Computed values

Within PBEsol, chalcopyrite silver indium telluride (+2.25% axial strain in the [110] direction) is found to have a lowest optical phonon at the zone centre (negative if imaginary) of 30.47 cm⁻¹. Pb3ZnSTeSe2 in Amm2 was studied in r2SCAN, where its volume equals 30.0 Å³ per atom. Within PET-OMat-S+D3(BJ) (machine-learned potential), ordered In0.5Al0.5P in P3m1, no. 156 (at p = 4 GPa) is found to have a lowest optical phonon at the zone centre (negative if imaginary) of 56.89 cm⁻¹, a mean lattice thermal conductivity at 300 K of 27.34 W/(m K), a lattice thermal conductivity across the c axis at 300 K of 30.50 W/(m K), a lattice thermal conductivity along the c axis at 300 K of 21.04 W/(m K) and a mean lattice thermal conductivity at 300 K with a single isotope of each element of 27.40 W/(m K). Within PBEsol, SrCa3SiGeO8 in C2, no. 5 is found to have a volume of 13.9 Å³ per atom. Within PET-OMAD-S+D3(BJ) (machine-learned potential), orthorhombic cesium lead bromide in Pnma, no. 62 is found to have a volume of 34.3 Å³ per atom. In experiments on CsPbBr3 (Pnma), the volume is 39.83 Å³/atom (diffraction). CaCu in Pm-3m, no. 221 was studied in HSE06, where its computed band gap equals 0.00 eV. RbMgAs3O6 in R3 was studied in r2SCAN, where its volume equals 18.5 Å³ per atom. Pt2AlGe in Pmc21, no. 26 was studied in r2SCAN, where its formation energy equals -0.77 eV per atom. Within HSE06, KAgSe in P4/nmm, no. 129 is found to have a lattice constant a of 4.544 Å, a lattice constant c of 7.694 Å, a density of 4.724 g/cm³, a mean distance to the nearest neighbour of 2.990 Å, a shortest distance from Se to its first shell of neighbours of 2.809 Å and a longest distance from Se to its first shell of neighbours of 2.809 Å. Measurements on it find a = 4.52, c = 7.59 Å (PbFCl type, X-ray diffraction) and a density of 4.84 g/cm³ (PbFCl type, X-ray density, X-ray diffraction). Ga4NP2As in Cm, no. 8 (biaxial ε_∥ = -1.2%, (001) plane) was studied in SevenNet-0 (machine-learned potential), where its lowest optical phonon at the zone centre (negative if imaginary) equals 69.67 cm⁻¹. ZnTiO3 (zinc metatitanate) in Cmc21, no. 36 was studied in HSE06, where its computed smallest direct gap equals 4.143 eV. Experiment gives ZnTiO3 (R-3) a band gap of 3.1 eV. Within LDA, MgTaCo2 in P4/mmm, no. 123 (biaxial ε_∥ = +1.6%, (001) plane) is found to have a magnetic moment of 0.07 μB per atom. Within B3LYP+SOC, RaPdBr6 in R-3m is found to have a computed band gap of 1.30 eV. Within PBEsol+D3(BJ), Mg2In in Immm (remark: doubtful: it includes the strain energy of another functional's geometry) is found to have a formation energy of -0.11 eV per atom. Within r2SCAN, Ba2CoZnN in P4/mmm (remark: without LO-TO splitting) is found to have a highest zone-center phonon of 771 cm⁻¹. rock-salt titanium nitride was studied in PBEsol, where its highest zone-centre vibration of the computed cell equals 566.2 cm⁻¹, its Poisson's ratio (Hill average) equals 0.222, its longitudinal speed of sound in a polycrystal equals 10.21 km/s, its transverse speed of sound in a polycrystal equals 6.101 km/s and its elastic Debye temperature equals 956.2 K. In the lab, it shows a Poisson's ratio of 0.25, a longitudinal speed of sound of 9.4 km/s (Brillouin scattering), a transverse speed of sound of 5.72 km/s (Brillouin scattering) and a Debye temperature of 636 K (B1, calorimetric, computed per mole of metal atoms only, low-temperature specific heat). CdHg3ZnS5 in R3m, no. 160 (at p = 2 GPa) was studied in AM05, where its volume equals 23.5 Å³ per atom. Within PBEsol+U, La2Si2O7 (lanthanum disilicate) in C2/m, no. 12 (lattice fixed to that of La2Ti2O7) is found to have a computed band gap of 4.10 eV. Within PET-OMAD-S (machine-learned potential), ordered Si0.5Ge0.25Sn0.25 in Cm, no. 8 (-1.5% axial strain in the [010] direction) is found to have a volume of 24.7 Å³ per atom. Within HSE06, Hf3VC4 in Pmmm, no. 47 is found to have a density of states within about 0.2 eV of the Fermi level of 0.222 states/eV per atom. Within PBEsol+D3(BJ)+U, Mg2EuAs2 in P-3m1 is found to have a largest spin moment on one atom of 6.733 μB. 3R-molybdenum disulfide was studied in r2SCAN+D3(BJ), where its volume equals 17.8 Å³ per atom. Experimentally, MoS2 (R3m) has a volume of 17.73 Å³/atom (diffraction). CsSnI3 in I4/mcm was studied in SCAN+rVV10, where its volume equals 46.1 Å³ per atom. In the lab, CsSnI3 (Pnma) shows a volume of 43.59 Å³/atom (300 K, diffraction). Fr2CsK3Br6 in C2/m, no. 12 was studied in PBEsol, where its volume equals 41.4 Å³ per atom. Within PBEsol, K2Ag2ThS4 in C2/m, no. 12 (+1.6% axial strain in the [100] direction) is found to have a volume of 24.5 Å³ per atom. Within LDA, CsNa2SbO4 in I-42m is found to have a static dielectric constant of 6.6. Within HISS, Sc2TaAsO8 in Cmmm, no. 65 is found to have a lowest optical phonon at the zone centre (negative if imaginary) of -26.92 cm⁻¹. AuAlS2 in P63/mmc was studied in PBEsol+D3(BJ), where its static dielectric constant equals 10.7. Within HSE06, TiNb2Fe2Pd in I4mm, no. 107 is found to have a formation energy of 0.10 eV per atom. Cu7Ge in Fm-3m (+2.25% shear strain between [110] and [001]) was studied in PBEsol, where its density of states within about 0.2 eV of the Fermi level equals 0.278 states/eV per atom, its energy relative to the unstrained cell equals 1.701 meV/atom and its shear stress equals 2.031 GPa. Within r2SCAN+rVV10, r-BN in R3m (+0.75% biaxial strain in the (0001) plane) is found to have a computed smallest direct gap of 5.318 eV. When BN (hexagonal (layered), P63/mmc) is measured, the smallest direct gap is 6.42 eV (film, 300 K, photocurrent excitation spectroscopy). Within HSE06, TiRuIrPt in Pmmm, no. 47 (remark: doubtful: it includes the strain energy of another functional's geometry) is found to have a formation energy of -0.77 eV per atom.